ZnPt(CN)4 (zinc tetracyanoplatinate) (space group P-42m, #111) by r2SCAN, of the electrons alone, at long wavelengths → RI 1.804, double refraction 0.117
Re8RuAl2Si3 (space group P4/mmm, #123) by r2SCAN → formation energy per atom -0.32 eV atom⁻¹
HgReO4 (mercury(I) perrhenate) (space group P21/c, #14) by r2SCAN+rVV10 → separation ΔE between the top valence band and the next lower band at the hole band edge 0.01 eV, minimum interband spacing to the next-higher band over near-edge electron states 0.00 eV, minimum VB1–VB2 splitting over states near the VBM 0.00 eV, absolute CBM offset between spin channels 0.00 eV, absolute VBM offset between spin channels 0.00 eV
BaAgP (space group P63/mmc, #194) by BEEF-vdW → formation energy per atom -0.78 eV atom⁻¹
CsYCdSe3 (space group Cmcm, #63), gap: HSE06, wavelength: 589, thickness: 500 by HSE06 (with r2SCAN's spin-orbit coupling added) → computed Eg^SOC 3.00 eV, computed Eg^dir − Eg (with SOC) 0.00 eV; vs expt.: optical gap = 2.54 eV (for light along the 11.1 Å axis, at an unstated temperature, by optical absorption, on a single crystal)
TaO2(ClO2) (space group C2/m) by r2SCAN+rVV10 → formation energy per atom -1.65 eV atom⁻¹
PaO2Br (space group Cmcm) by r2SCAN+rVV10 → mass per unit volume 6.67 g/cm3, E_compound − E_competing phases -41 meV per atom, cohesive energy per atom 6.71 eV atom⁻¹
Ca(N3)2 (calcium azide) (space group Fddd, #70) by HSE06 → computed min. direct gap 4.76 eV